First-principles data

crystal & symmetry & system & theory & result & lab value \\
\hline
Zr$_{2}$InC MAX phase & P6$_{3}$/mmc & -3% equibiaxial strain in (0001) & r²SCAN & unit cell dimension a 3.263 Å; c-axis length 15.28 Å; density 7.289 g/cm^3; mean NN distance 2.495 Å; minimum first-shell coordination distance d$_{min}$ of Zr 2.268 Å; distance from zirconium to the furthest atom in its first coordination sphere 2.268 Å & unstrained Zr2InC (MAX phase, P63/mmc): a = 3.34, c = 14.91 Å; unstrained Zr2InC (P63/mmc): density = 7.1 g/cm³ (theoretical density from lattice parameters) \\
Si$_{5}$Ge$_{2}$Sn$_{3}$ & R3m & -1.5% equibiaxial strain in (0001) & GGA-PBEsol & unit cell dimension a 4.018 Å; c-axis length 51.20 Å; density 4.466 g/cm^3; mean NN distance 2.451 Å; minimum first-shell coordination distance d$_{min}$ of Si 2.353 Å; distance from silicon to the furthest atom in its first coordination sphere 2.551 Å & - \\
Ag$_{3}$AsSe$_{3}$ & R3c & +2.25% equibiaxial strain in (0001) & GGA-PBEsol & unit cell dimension a 11.59 Å; c-axis length 8.096 Å; density 6.720 g/cm^3; mean NN distance 2.525 Å; minimum first-shell coordination distance d$_{min}$ of As 2.460 Å; distance from arsenic to the furthest atom in its first coordination sphere 2.460 Å & unstrained Ag3AsSe3 (R3c): a = 11.299, c = 8.759 Å (diffraction) \\
Hf$_{2}$ZrNbO$_{8}$ & Pmm2 & ε_[100] = -1%, uniaxial & GGA-PBEsol & unit cell dimension a 3.520 Å; cell length b 3.576 Å; c-axis length 10.20 Å; density 8.650 g/cm^3; mean NN distance 2.053 Å; minimum first-shell coordination distance d$_{min}$ of Zr 2.062 Å & - \\